We ran PET-OMAD-S (machine-learned potential) on GeSi3 (P3m1) (-2.4% biaxial strain in the (0001) plane) and found that its E_strain is 14.75 meV/atom and its average in-plane stress (tensile positive) is -5.005 GPa.

When Cd3Al2Se6 (R3) is calculated with r²SCAN+D4, the reciprocal of the direction-averaged inverse hole effective mass is 0.756 m0.

When monoclinic C2 Ge1 Mg3 N6 (C2/m) is calculated with DFT (LDA), the average electron effective mass is 0.77 m0.

We ran DFT (PBEsol) on Ba2TeSe2S (P1) (remark: doubtful: the k-mesh, or the interpolation on it, may be too coarse) and found that its calculated energy gap is 0.18 eV.

We ran DFT (LDA) on orthorhombic C1 N3 Ta1 W3 (Pmm2) (on the lattice of VW3CN3) and found that its near-Fermi-level density of states (DOS, window half-width ≈ 0.2 eV) is 0.340 states/eV per atom.

When Ga2AlP2As (P3m1) (+3.6% biaxial strain in the (0001) plane, other dimensions held) is calculated with MS0, the calculated energy gap is 1.41 eV.

In experiments on Mg0.25Zn0.75O (alloy, wurtzite, P63mc), the band gap is 3.8 eV (film, 300 K, optical absorption). We ran AM05 on cubic ordered Mg0.25Zn0.75O (P-43m) (at 6 GPa) and found that its calculated direct band gap is 1.525 eV.

We ran HSE06+BSE on chalcopyrite BeGeN2 (+2.4% biaxial strain in the (001) plane) and found that its index of refraction at 589 nm (excitons included) is 2.347.

We ran DFT (PBEsol) on orthorhombic intermetallic CaAg2 (Imma) (+1.5% biaxial strain in the (010) plane) and found that its near-Fermi-level density of states (DOS, window half-width ≈ 0.2 eV) is 0.366 states/eV per atom, its E_strain is 3.816 meV/atom and its average in-plane stress (tensile positive) is 1.739 GPa.

We ran r²SCAN+rVV10 on MoSnO4 (P213) and found that its reciprocal of the direction-averaged inverse hole effective mass is 2.529 m0.

When monoclinic Mg1 Na2 S1 Se3 Sn1 (Cm) is calculated with DFT (r2SCAN), the lowest zone-center optical phonon frequency (negative if imaginary) is 56.65 1/cm.

We ran DFT (r2SCAN) on orthorhombic As1 Sb1 Sn1 Zn1 (I212121) and found that its average volume per atom is 28.4 A^3/atom.